LDA+U gives beta-MnO2 in P42/mnm a largest atomic spin magnetic moment of 2.881 μ_B. When MnO2 (P42/mnm) is measured, the ordered moment is 2.34 μB (rutile, for Mn, neutron scattering).

GFN1-xTB (tight binding) gives GaAl4PAs4 in R3m a K_0 of 65 GPa.

GFN1-xTB (tight binding) gives Al4PAs2Sb in Pm (remark: without LO-TO splitting) a highest Γ-point phonon frequency of 422 cm-1.

DFT-PBE gives MgZnO2 in P3m1 (5 GPa) a cell volume per atom of 11.8 Å3/atom.

DFT-r2SCAN gives Ti2V2Si3Ge in Pm (+2.4% uniaxial deformation along [100]) a cell volume per atom of 14.4 Å3/atom.

SevenNet-l3i5 (machine-learned potential) predicts that KLaIrO4 in I4mm has an enthalpy of formation of -1.84 eV/atom.

GLLB-SC gives MoWS4 in P-6m2 a hole eff. mass (directional harmonic avg.) of 0.769 m0.

DFT-PBEsol predicts that SnSiO4 in F-43m (on the lattice of TiSiO4) has a lowest optical phonon frequency at Γ (imaginary shown as negative) of -213.7 cm-1, an average high-frequency dielectric constant of 2.151, a static refractive index n(0) averaged over directions of 1.467 and a birefringence Δn (n_e − n_o) of 0.000.

PET-OMat-S (machine-learned potential) predicts that Ru2ZrN3 in I4/mmm has a cell volume per atom of 10.6 Å3/atom.

DFT-r2SCAN gives Sr2HfNbO6 in I4/m ((100) biaxial strain, ε = -2.25%) a cell volume per atom of 13.0 Å3/atom.

PET-OMAD-S (machine-learned potential) predicts that Ru2CuAl in Pmn21 has a cell volume per atom of 13.0 Å3/atom.

DFT-PBEsol gives InNbO4 in Cmmm (+3.6% biaxial strain in the (010) plane) an energy difference ΔE with respect to the unstrained lattice of 48.12 meV/atom and a mean in-plane stress σ_∥ (positive = tensile) of 16.32 GPa.

r²SCAN+SOC gives Th2Cu in I4/mcm a cell volume per atom of 25.5 Å3/atom. Experimentally, it has a volume of 26.00 Å³/atom (diffraction).

DFT-r2SCAN predicts that Cr3Si-type Mo3Si has a K_0 of 265 GPa.

DFT-PBE gives Al4Ga3As7 in R3m a ρ_calc of 4.224 g/cm3, an average distance from each atom to its closest neighbor of 2.484 angstrom, a unit-cell parameter a of 4.059 angstrom, a unit-cell parameter c of 69.57 angstrom and an average distance from the Al site to its 4 nearest neighbors of 2.483 angstrom.

DFT (LDA) predicts that Cd2SnGeO6 in R3 (at 4 GPa) (remark: doubtful) has a cell volume per atom of 10.8 Å3/atom.